First-principles data

Experimentally, Ge (Fd-3m) has a highest zone-centre phonon of 301 cm⁻¹ (Raman spectroscopy).
Task: estimate the LDA result for 4H-Ge (remark: without LO-TO splitting).
Answer: top zone-centre optical mode 290 cm-1

Measurements on C (Fmmm) find a highest zone-centre phonon of 1584 cm⁻¹ (nanostructure, Raman).
Q: What does GFN1-xTB (tight binding) give for orthorhombic C [Fmmm, no. 69] (+2% [100] uniaxial strain, lateral dimensions fixed) (remark: without LO-TO splitting)?
A: The top zone-centre optical mode is 1450 cm-1.